Calculated properties

formula, space group, system, theory, remark, result, experiment
hexagonal AlYO₃, P6₃/mmc, -1.6% [11̄00] uniaxial strain, DFT (r2SCAN), -, theoretical band gap Eg 4.4 eV, -
Sc3InAl2N6, Cm, -1.5% biaxial strain in the (001) plane, SevenNet-l3i5 (machine-learned potential), -, mean atomic volume 11 Å³ per atom, -
ordered Hf₀.₂₅Zr₀.₂₅Ti₀.₅O₂, P2, -, DFT (PBE), -, a-axis lattice constant 5.518 Å; b-axis lattice constant 5.531 Å; cell length c 5.815 Å; crystallographic density Dx 5.229 g/cc; mean NN distance 1.965 Å; conventional unit cell angle β 118.0 °, -
wurtzite InN, P63mc, -2.4% biaxial strain in the (11-20) plane, DFT (PBEsol), -, a-axis lattice constant 3.497 Å; cell length c 5.579 Å; crystallographic density Dx 7.077 g/cc; mean NN distance 2.140 Å; shortest In nearest-neighbour distance 2.140 Å; maximum distance from In to its first-shell neighbors 2.147 Å, "unstrained InN (P63mc): a = 3.533, c = 5.693 Å (300 K); unstrained InN (wurtzite, P63mc): density = 6.81 g/cm³ (300 K)"
PtMnO2, P4/mmm, -, DFT (PBE), -, mean atomic volume 12 Å³ per atom, -
ZnAg, Pm3̄m, in the unit cell of CuZn, DFT (PBEsol), -, density of states within about 0.2 eV of the Fermi energy 0.218 states/eV per atom; mean Fermi speed 14.61 10⁵ m/s, -
MnCoPt, P3m1, -, DFT (PBE), -, theoretical band gap Eg 0.0 eV, -
YScGaN3, P3m1, -, hybrid DFT (HSE06), -, theoretical direct band gap 2.978 eV, -
VTiC₂, P4/mmm, -, DFT (PBEsol), -, crystallographic density Dx 5.500 g/cc; mean NN distance 2.093 Å; a-axis lattice constant 2.977 Å; cell length c 4.185 Å; mean bond length between the V site and its 6 nearest neighbours 2.101 Å, -
Au₂Y, P6/mmm, under 3 GPa, DFT (PBEsol), -, bulk elastic modulus 117 GPa, -
YLaO₃, P3m1, biaxially strained by +3% in the (101̄0) plane, DFT (PBE), -, conduction-band effective mass 1.02 m_0, -
YNaOS, Pmm2, -, SevenNet-0+D3(BJ) (machine-learned potential), without LO-TO splitting, highest phonon wavenumber at q = 0 (without LO–TO splitting) 445 cm^-1, -
SiO₂, C2, -, PBE0, -, theoretical direct band gap 8.218 eV, "SiO2 (P42/mnm): optical gap = 8.75 eV (single crystal, 290 K, optical absorption threshold)"
Cd₃S₂Se, P3m1, "under biaxial strain of -3% in the (0001) plane, other dimensions fixed", Stillinger-Weber (force field), without LO-TO splitting, highest phonon wavenumber at q = 0 (without LO–TO splitting) 391 cm^-1, -
Ni₃PtFe₈, P3̄m1, -0.75% [0001] uniaxial strain, EAM (force field), -, energy relative to the unstrained structure 0.480 meV atom⁻¹; applied uniaxial stress (σ > 0 for tension) -1.775 GPa, -
InAu₂, P6₃/mmc, -, MS2, doubtful: it includes the strain energy of another functional's geometry, heat of formation -0.1 eV per atom, -